| compound | symmetry | system | experiment | theory | remark | result |
|---|---|---|---|---|---|---|
| AgYS2 | I41md | - | - | DFT-PBE | - | mean atomic volume 22.3 Å³/atom |
| LaOF | Pnma, #62 | - | - | DFT-r2SCAN | - | calculated E_g 4.75 eV |
| Sc2Zr3Ge3B | P6_3/mcm, #193 | - | - | DFT-r2SCAN | the magnetic order is undecided | largest atom-resolved magnetic moment 0.19 Bohr magnetons; magnetisation μ_0M 0.00 T; abs(P(E_F)) 0.0 %; energy change from FM to the most stable non-FM ordering -3 meV per magnetic atom |
| CdCN2 | R-3m, #166 | - | - | DFT-r2SCAN | - | crystallographic density D_x 4.80 g/cm3; formation energy with respect to competing phases -12 meV per atom; cohesion energy 4.58 eV atom⁻¹ |
| BaCaSn | Pnma, #62 | temperature: 300, doping: 20 | - | r²SCAN's bands with HSE06's correction to the gap (with spin-orbit coupling) | - | calculated bandgap including spin-orbit coupling (negative if the bands overlap) 0.59 eV |
| YMnGa | Amm2, #38 | - | - | DFT-r2SCAN | the magnetic order is undecided | net magnetization 0.00 Bohr magnetons per atom |
| LaAc3Fe4O12 | R32 | - | - | r²SCAN+U | - | crystallographic density D_x 8.16 g/cm3; formation energy with respect to competing phases 3 meV per atom |
| sulvanite-type Cu3TaS4 | P-43m, #215 | - | - | DFT-PBE | - | mean atomic volume 21.4 Å³/atom |
| Ni2CdB | C2/m, #12 | - | - | DFT-r2SCAN | - | G 58 GPa; E 156 GPa |
| Li4ZrNbN4 | P2/m | - | - | DFT-r2SCAN | - | net magnetization 0.00 Bohr magnetons per atom |
| Mg7Ag13 | Imm2, #44 | - | - | DFT-r2SCAN | - | crystallographic density D_x 7.26 g/cm3; formation energy with respect to competing phases 55 meV per atom; cohesion energy 2.57 eV atom⁻¹; electronic density of states at the Fermi level N(E_F) 0.29 per eV per atom |
| AgPdF3 | Pm-3m, #221 | - | - | DFT-r2SCAN | - | net magnetization 0.00 Bohr magnetons per atom |
| TbSF | P4/nmm | - | volume 16.55 Å³/atom (diffraction) | DFT-r2SCAN | - | mean atomic volume 16.3 Å³/atom |
| NaLi2F3 | Cmc21 | - | - | DD-r²SCANH | - | bandgap difference (lowest direct − fundamental, DD-r2SCANH) 0.00 eV |
| CsBi2CdO6 | P2, #3 | no spin | - | r²SCAN+rVV10 | - | G 17.5 GPa; E 46.2 GPa |
| AgBiP2Se6 | R-3 | - | - | r²SCAN+rVV10 | - | formation energy -0.24 eV atom⁻¹ |